Calculations on Pd3Cu [I4/mmm] with PBEsol (remark: without LO-TO splitting) yield a maximum zone-center phonon frequency (no LO-TO splitting) of 234 cm⁻¹.
Calculations on AgCuCl2 [P3m1] ((0001) plane strained biaxially by +1.2%) with PBE (remark: without LO-TO splitting) yield a maximum zone-center phonon frequency (no LO-TO splitting) of 233 cm⁻¹.
Calculations on wurtzite AlP [P63mc] (+1% biaxial strain in the (0001) plane) with PBE (remark: without LO-TO splitting) yield a maximum zone-center phonon frequency (no LO-TO splitting) of 422 cm⁻¹.
Calculations on In2PAs [P-4m2] (+3% uniaxial strain along [001]) with LDA (remark: without LO-TO splitting) yield a maximum zone-center phonon frequency (no LO-TO splitting) of 300 cm⁻¹.
With PET-OMat-S (machine-learned potential), we obtain for IrSTe [Cm] (remark: without LO-TO splitting) a maximum zone-center phonon frequency (no LO-TO splitting) of 359 cm⁻¹.
Calculations on KLiAu2S2 [Amm2] ((001) plane strained biaxially by +0.8%) with PET-MAD-S 1.6+D3(BJ) (machine-learned potential) (remark: without LO-TO splitting) yield a maximum zone-center phonon frequency (no LO-TO splitting) of 338 cm⁻¹.
Calculations on RuCoNi [Cm] with SevenNet-0 (machine-learned potential) (remark: without LO-TO splitting) yield a maximum zone-center phonon frequency (no LO-TO splitting) of 289 cm⁻¹.
Calculations on an ultrathin sheet of MoS2 (biaxial in-plane strain ε = +1.2%) with non-SCC DFTB+LJ (tight binding) (remark: without LO-TO splitting) yield a maximum zone-center phonon frequency (no LO-TO splitting) of 716 cm⁻¹.
Calculations on SiGe5P8 [Pm] with MACE-MPA-0 (machine-learned potential) (remark: without LO-TO splitting) yield a maximum zone-center phonon frequency (no LO-TO splitting) of 451 cm⁻¹.
With SevenNet-l3i5 (machine-learned potential), we obtain for TiSiO4 [F-43m] (remark: without LO-TO splitting) a maximum zone-center phonon frequency (no LO-TO splitting) of 1031 cm⁻¹.
Calculations on tetragonal PbTiO3 with PET-OMAD-S (machine-learned potential) (remark: doubtful: it relaxed to a cell whose proportions differ from the given one's by over 8%; without LO-TO splitting) yield a maximum zone-center phonon frequency (no LO-TO splitting) of 640 cm⁻¹. Measurements on PbTiO3 (P4mm) find a highest zone-centre phonon of 626.8 cm⁻¹ (tetragonal perovskite, ceramic, 300 K, unpolarised Raman).
Calculations on ZnSn [I-4m2] with PBE (remark: without LO-TO splitting) yield a maximum zone-center phonon frequency (no LO-TO splitting) of 136 cm⁻¹.
With PBEsol, we obtain for elpasolite Cs2AgSbCl6 ((110) plane strained biaxially by +1%) (remark: without LO-TO splitting) a maximum zone-center phonon frequency (no LO-TO splitting) of 265 cm⁻¹. Experimentally, unstrained Cs2AgSbCl6 (Fm-3m) has a highest zone-centre phonon of 288 cm⁻¹ (powder, Raman).
With PET-MAD-S 1.6+D3(BJ) (machine-learned potential), we obtain for Sb2SSeTe [R3m] (remark: without LO-TO splitting) a maximum zone-center phonon frequency (no LO-TO splitting) of 245 cm⁻¹.
With PBEsol, we obtain for NiAg3 [P4/mmm] (remark: without LO-TO splitting) a maximum zone-center phonon frequency (no LO-TO splitting) of 222 cm⁻¹.
Calculations on Bi2O2Se [I4/mmm] (+0.75% axial strain in the [001] direction) with PET-OMat-S (machine-learned potential) (remark: without LO-TO splitting) yield a maximum zone-center phonon frequency (no LO-TO splitting) of 414 cm⁻¹.